Simulation summary

| compound | symmetry | case | functional | result | experimental value |
|---|---|---|---|---|---|
| hexagonal RuPt | P-6m2 | (11-20) in-plane biaxial strain of -3% | r2SCAN | D(E) averaged from about 0.2 eV below to about 0.2 eV above E<sub>F</sub> 1.209 states/eV per atom; mean Fermi velocity ⟨v<sub>F</sub>⟩ 3.900 10⁵ m/s; strain energy 33.56 meV/atom; average in-plane stress (tensile positive) -11.34 GPa | - |
| hexagonal Mn<sub>2</sub>AlAs<sub>3</sub> | P-6m2 | at a pressure of 3 GPa | PBE | D(E) averaged from about 0.2 eV below to about 0.2 eV above E<sub>F</sub> 0.739 states/eV per atom; spin polarization near E<sub>F</sub> -29.24 %; highest spin moment of any atom 2.644 μB | - |
| NbMo5 | Cmmm | - | LDA | D(E) averaged from about 0.2 eV below to about 0.2 eV above E<sub>F</sub> 0.553 states/eV per atom | - |
| C1b MnPtSn | - | at a pressure of 12 GPa | r2SCAN | D(E) averaged from about 0.2 eV below to about 0.2 eV above E<sub>F</sub> 0.505 states/eV per atom; mean Fermi velocity ⟨v<sub>F</sub>⟩ 6.696 10⁵ m/s; spin polarization near E<sub>F</sub> -21.25 %; highest spin moment of any atom 3.888 μB | MnPtSn (cubic half-Heusler, F-43m) at ambient pressure: ordered moment 3.52 μB (for Mn, 2 K, powder neutron diffraction) |